According to GGA-PBE, a (001)-oriented surface of scheelite-type CaMoO₄ (8.7 Å slab) has a calculated bandgap of 3.33 eV. As measured, bulk CaMoO4 (tetragonal scheelite, I41/a) has a band gap of 4.5 eV (single crystal, optical absorption). According to HSE06@PBE, a (010)-oriented surface of SiGe (Imm2) (H-terminated 7.9 Å slab) has a CBM depth below vacuum of 3.12 eV. At the GGA-PBEsol level, an atomically thin sheet of CdSiS₃ (P3m1) (1L) shows a DOS at EF of 0.320 states/eV per atom. According to optB86b-vdW, a (100)-oriented surface of ThCr2Si2-type BaZn₂P₂ (7.9 Å slab) has a CBM depth below vacuum of 3.59 eV. According to PBE+D3(BJ), an atomically thin sheet of LaOBiS₂ (P4/nmm) (2 layers thick) has an ionization energy of 5.17 eV. At the r²SCAN level, YInH6O6 (P-6) (remark: doubtful: it includes the strain energy of another functional's geometry) shows a ΔEf of -1.66 eV per atom. At the HSE06@PBE level, an atomically thin sheet of InGaSe₂ (P6₃mc) (3 layers thick) shows a calculated bandgap of 1.36 eV. According to r²SCAN, boron at the nickel position (next to 8 Fe and 4 Pt) in Fe₄CoPtNi₂ (P4/mmm) (1 out of 8) has a near-Fermi-level density of states (DOS, window half-width ≈ 0.4 eV) of 0.667 states/eV per atom, a degree of spin polarisation around EF of -57.49 %, a net spin magnetic moment per cell of 57.33 μ_B and a max. atomic spin moment ms of 2.947 μ_B. According to HSE, a (100)-oriented surface of SnSi₂Ge₃ (I-4m2) (H-terminated 8.1 Å slab) has a CBM depth below vacuum of 3.22 eV. According to PET-OMat-S (machine-learned potential), BaSrTi2O6 (R3m) (remark: doubtful: the cell and its end members may not have kept one structure) has a ΔE_mix vs. R3m BaTiO₃ and R3m SrTiO₃ of 8.988 meV atom⁻¹. According to r²SCAN+rVV10, a (110)-oriented surface of ScGaAl₂P₄ (P4/mmm) (7.7 Å slab) has a calculated bandgap of 0.00 eV. At the GGA-PBEsol level, a neutral Sn vacancy in Sn2SSe (R-3m) (28-atom cell, from the pure elements) (remark: doubtful) shows a defect formation energy of 0.88 eV. At the GGA-PBE level, Mn₂FeCo₃P₃ (Amm2) shows a max. atomic spin moment ms of 2.692 μ_B. At the RPBE level, a neutral germanium monovacancy in GeSiN₂O (Cm) (30-atom simulation cell) shows a net spin magnetic moment per cell of 4 μ_B and a max. atomic spin moment ms of 0.852 μ_B. According to GGA-PBEsol, a (0001)-oriented surface of α-quartz GeO₂ (P3₂21) (7.6 Å slab) has an ionization energy of 8.24 eV. According to GGA-PBE, the (001) surface of rock-salt ScN (Fm-3m) (13.5 Å film) has a vacuum work function of 3.23 eV.